First-principles data

| formula | symmetry | system | theory | remark | result | lab value |
|---|---|---|---|---|---|---|
| Pt2Rh3Au4 | Fmm2 | - | r2SCAN | doubtful | density of electronic states g(E) within roughly 0.4 eV on either side of the Fermi level 0.984 states/eV per atom | - |
| La8AgAuAl2 | I4/mmm | - | HSE06 | - | density of electronic states g(E) within roughly 0.4 eV on either side of the Fermi level 0.770 states/eV per atom; Hill shear modulus 22.25 GPa; isotropic Young's modulus in the Voigt–Reuss–Hill (VRH) scheme 54.78 GPa; Poisson's ratio (Hill) 0.231; polycrystalline longitudinal sound velocity 3.103 km/s; S-wave velocity of the polycrystalline material 1.835 km/s | - |
| Co2Pd3Pt3 | Fmmm | - | v2-sregTM | - | density of electronic states g(E) within roughly 0.4 eV on either side of the Fermi level 1.418 states/eV per atom; spin polarization ratio near the Fermi energy -56.79 %; maximum local spin moment 2.093 μ_B | - |
| TaCo5 | Cmmm | - | r2SCAN | - | density of electronic states g(E) within roughly 0.4 eV on either side of the Fermi level 0.726 states/eV per atom; spin polarization ratio near the Fermi energy -54.93 %; maximum local spin moment 1.744 μ_B | - |
| Ta3Mo | P4/mmm | - | HSE06 | - | density of electronic states g(E) within roughly 0.4 eV on either side of the Fermi level 0.926 states/eV per atom | - |
| Ti4MgCd | Cmmm | - | HSEsol | doubtful: the average over energy may be far from the value at the Fermi level itself, and can even change the other way | density of electronic states g(E) within roughly 0.4 eV on either side of the Fermi level 0.401 states/eV per atom | - |
| L12 FePt3 | Pm-3m | - | HSE12 | not the ground state | density of electronic states g(E) within roughly 0.4 eV on either side of the Fermi level 0.274 states/eV per atom; spin polarization ratio near the Fermi energy -21.82 %; maximum local spin moment 3.942 μ_B | ordered moment = 3.3 μB (for Fe, neutron diffraction) |
| ZrMo2N3 | P-6m2 | in the unit cell of ZrNb2N3 | HSE06 | - | density of electronic states g(E) within roughly 0.4 eV on either side of the Fermi level 0.382 states/eV per atom | - |
| AuSn | Fm-3m | - | HISS | doubtful | density of electronic states g(E) within roughly 0.4 eV on either side of the Fermi level 0.457 states/eV per atom | - |
| Ba4Pt2ZnCuSb4 | Imm2 | - | r2SCAN+SOC | - | density of electronic states g(E) within roughly 0.4 eV on either side of the Fermi level 0.224 states/eV per atom | - |
| Co4NiPd3Si4 | I-42m | in the unit cell of Pt4NiPd3Si4 | PBEsol | - | density of electronic states g(E) within roughly 0.4 eV on either side of the Fermi level 0.980 states/eV per atom; spin polarization ratio near the Fermi energy -55.15 %; maximum local spin moment 0.708 μ_B | - |
| CaMgAu2Al | F222 | - | PBEsol | - | density of electronic states g(E) within roughly 0.4 eV on either side of the Fermi level 0.465 states/eV per atom | - |
| TaVB4 | P6/mmm | 1/1 SL | BEEF-vdW | - | density of electronic states g(E) within roughly 0.4 eV on either side of the Fermi level 0.412 states/eV per atom; direction-averaged Drude plasma frequency 6.351 eV; intraband plasma energy for polarisation parallel to the basal plane 6.505 eV; Drude plasma frequency for light polarized along c 6.029 eV; (ρλ)_avg over directions 7.244 10⁻¹⁶ Ω m²; (ρλ)_ab 6.912 10⁻¹⁶ Ω m² | - |
| La2CuAuZn4SnGe | Amm2 | - | HSE06 | - | density of electronic states g(E) within roughly 0.4 eV on either side of the Fermi level 0.335 states/eV per atom; maximum zone-centre vibrational frequency of the computational cell 238.7 cm-1; E_mix (ref. La2CuAuZn4Ge2 and La2CuAuZn4Sn2, both Amm2) -0.044 meV per atom | - |
| HfTi2S3 | P-62c | - | AM05 | - | density of electronic states g(E) within roughly 0.4 eV on either side of the Fermi level 0.271 states/eV per atom | - |
| In2AsP | P4/mmm | - | HSE06 | - | density of electronic states g(E) within roughly 0.4 eV on either side of the Fermi level 0.377 states/eV per atom; maximum zone-centre vibrational frequency of the computational cell 234.8 cm-1; E_mix (ref. InP and InAs, both Fm-3m) 13.56 meV per atom | - |